Calculated properties

| crystal | space group | case | experimental value | functional | remark | computed min. direct gap [eV] |
|---|---|---|---|---|---|---|
| GeSi2O6 | C2 | -1.5% uniaxial strain along [001] | - | HSE06@PBE | - | 6.698 |
| rutile TiO2 | - | biaxial ε_∥ = +1.5%, (100) plane | unstrained TiO2 (rutile, P42/mnm): smallest direct gap = 3.2 eV | HSE06 hybrid DFT | - | 3.326 |
| ordered In0.5Al0.5P | P3m1 | - | In0.5Al0.5P (alloy, F-43m): smallest direct gap = 2.61 eV (film, 6e+17 carriers per cm³, p-type cladding layer in laser structure, photoreflectance) | HSE06@PBE | - | 2.030 |
| Mo2S3Se | P3m1 | at 1.5 GPa | - | GFN1-xTB (tight binding) | doubtful: it relaxed to a cell whose proportions differ from the given one's by over 8% | 1.014 |
| Li4ZrO4 | Cmcm | - | - | vdW-DF-cx | - | 4.724 |
| ordered MoSe1.5Te0.5 | P3m1 | biaxial ε_∥ = -3%, (0001) plane | MoSe1.5Te0.5 (alloy, P63/mmc): optical gap = 1.42 eV (1 layer, photoluminescence peak) | PBE0 | - | 2.288 |
| Ge3N4 | I-43d | - | - | PBE+D3(BJ) | - | 1.583 |
| antifluorite K2Te | - | - | - | LDA (VWN) | - | 1.993 |
| SnGeS2 | - | sheet | - | rev-vdW-DF2 | - | 1.451 |
| Li2HCl | R-3m | +2% uniaxial strain parallel to [1-100] | - | DFT (PBEsol) | - | 3.776 |
| ordered Sc0.8Ga0.2N | C2/m | - | - | DFT-LDA | - | 1.155 |
| NaLaTi2O6 | I-42m | biaxial ε_∥ = -2.4%, (001) plane | - | DFT (PBEsol) | - | 2.163 |
| 1T-SnSe2 | P-3m1 | -1.5% biaxial strain in the (0001) plane | unstrained SnSe2 (CdI2 type (C6), P-3m1): smallest direct gap = 1.62 eV (direct transition, optical absorption) | GW (G0W0@LDA) | - | 1.544 |
| ZrSnO4 | Cmmm | - | - | GW (G0W0@PBE) | - | 3.895 |
| epsilon-FeSi | P213 | -1% biaxial strain in the (111) plane | unstrained FeSi (P213): smallest direct gap = 0.08 eV (single crystal, 4.2 K, infrared reflectivity and THz spectroscopy) | DFT (PBE) | doubtful: the gap is so narrow that the bands may be crossed or inverted | 0.149 |
| Mg6S3SeTe2 | Pmm2 | - | - | DFT-LDA | - | 1.875 |